First-principles data

Si2CGe [Cm], -1.5% equibiaxial strain in (001), other strain components zero; GFN1-xTB (tight binding); calculated bandgap: 0.00 eV
ZrPtSi [F-43m], ε_biax = -1% in the (001) plane; LDA (VWN); calculated bandgap: 1.31 eV
titanium orthosilicate (TiSiO4) [Cmmm], in the GeSiO4 lattice; HSE06 hybrid DFT; calculated bandgap: 2.78 eV
TiV [Cmmm]; r2SCAN+D3(BJ); calculated bandgap: 0.00 eV
SnPbBr4 [P2/m]; HSE06@PBE; calculated bandgap: 2.73 eV
potassium hexafluorosilicate (K2SiF6) [Fm-3m]; DFT-LDA; calculated bandgap: 7.81 eV [expt.: optical gap = 9.6 eV (powder, 7.3 K, exciton peak in synchrotron VUV luminescence excitation spectrum)]
Bi3Se4Br [C2/m]; DFT (PBE); calculated bandgap: 0.98 eV
BaSrZr2O6 [P4/mmm], under an applied pressure of 2 GPa; r2SCAN meta-GGA; calculated bandgap: 3.75 eV
RbCa4AsO3 [P-6m2], ε_[0001] = -1.6%, uniaxial; HSE06@PBE; calculated bandgap: 2.09 eV
cubic germanium telluride; MS2; calculated bandgap: 0.28 eV [expt.: GeTe (amorphous): optical gap = 0.5 eV (300 K, photon energy where absorption coefficient is 100 cm-1, optical absorption)]
Mn3Co4 [R-3m]; DFT-LDA; calculated bandgap: 0.00 eV
Pb3ZrSn2O9 [Cm], in the Pb3ZrTi2O9 lattice; r2SCAN meta-GGA; calculated bandgap: 3.02 eV
LaSc2BiO6 [R32]; DFT (PBEsol); calculated bandgap: 1.84 eV
CdZnO2 [P3m1], -1.5% equibiaxial strain in (0001), other strain components zero; PBEsol0; calculated bandgap: 2.07 eV
1T-zirconium disulfide, in the SnS2 lattice; r2SCAN meta-GGA; calculated bandgap: 1.11 eV [expt.: unstrained ZrS2 (P-3m1): band gap = 1.82 eV]
WMoO6 [P21], ε_[010] = -1.5%, uniaxial; PW91; calculated bandgap: 1.18 eV